{"formula": "wurtzite-derived WZn3N4", "xc": "HSE", "calculated E_gap [eV]": 3.9, "experimental value": "band gap = 4.0 eV (powder, diffuse reflectance)"}
{"formula": "InSb3S6", "sg": "P21/m, No. 11", "xc": "r²SCAN, of the electrons alone, at long wavelengths", "optical birefringence": 0.611, "n": 3.046}
{"formula": "Ta2Au3Ag3Te8", "sg": "R3m, No. 160", "xc": "r²SCAN+rVV10", "density ρ [g/cc]": 7.66, "formation energy ΔE_cp relative to the most competing phases [meV/atom]": 7, "E_coh [eV atom⁻¹]": 3.77}
{"formula": "AlGeO2N", "sg": "Cc, No. 9", "case": "temperature: 300, bands: hse06, carriers: electrons, doping: 19", "xc": "r²SCAN's bands fitted to HSE06's (with spin-orbit coupling)", "input bandgap (HSE06+SOC) [eV]": 4.79}
{"formula": "ordered Mg0.5Cd0.5Sb2", "sg": "F222, No. 22", "case": "temperature: 600, bands: hse06, carriers: electrons, doping: 19", "xc": "perturbation theory (r²SCAN)", "high-frequency dielectric constant ε_∞ used in the AMSET calculation": 15.6}
{"formula": "Gd5Zn2As3O5", "sg": "P3m1", "case": "(01-13) surface", "xc": "r²SCAN", "surface formation energy [J/m²]": 0.7}
{"formula": "rhombohedral perovskite lanthanum gallate", "xc": "r²SCANh", "net magnetization [μ_B/atom]": 0.0}
{"formula": "BeHfGe", "sg": "P63/mmc, No. 194", "xc": "r²SCAN+rVV10", "a-axis plasma frequency [eV]": 2.71, "ω_p (E ∥ b) [eV]": 2.71, "intraband plasma frequency for c-axis polarisation [eV]": 2.64, "largest plasma energy ħω_p along any direction [eV]": 2.71}
{"formula": "ordered Hf0.5Zr0.5O2", "sg": "I-4m2, No. 119", "xc": "DD-r²SCANH with spin-orbit coupling", "offset of the lowest direct gap above the band gap computed with DD-r²SCANH [eV]": 0.23}
{"formula": "AgBS2", "sg": "I-42d, No. 122", "xc": "r²SCAN", "max. k_t² [%]": 0.6, "maximum longitudinal piezoelectric stress coefficient [C m⁻²]": 0.27, "max. clamped-film piezoelectric constant e31,f [C m⁻²]": 0.43, "maximum longitudinal piezoelectric voltage coefficient [mV m/N]": 79.9, "largest ratio of the squared effective piezoelectric coefficient e31,f to the absolute permittivity [GPa]": 2.2, "hydrostatic piezoelectric strain constant [pC/N]": 0.0}
{"formula": "AlCoZnO4", "sg": "Imma, No. 74", "xc": "r²SCAN", "net magnetization [μ_B/atom]": 0.0}
{"formula": "GaCsOCl2", "sg": "Pbcm, No. 57", "xc": "HSE", "calculated minimum direct band gap [eV]": 5.51, "calculated energy gap including spin-orbit interaction [eV]": 5.51, "density ρ [g/cc]": 3.43, "formation energy ΔE_cp relative to the most competing phases [meV/atom]": 51}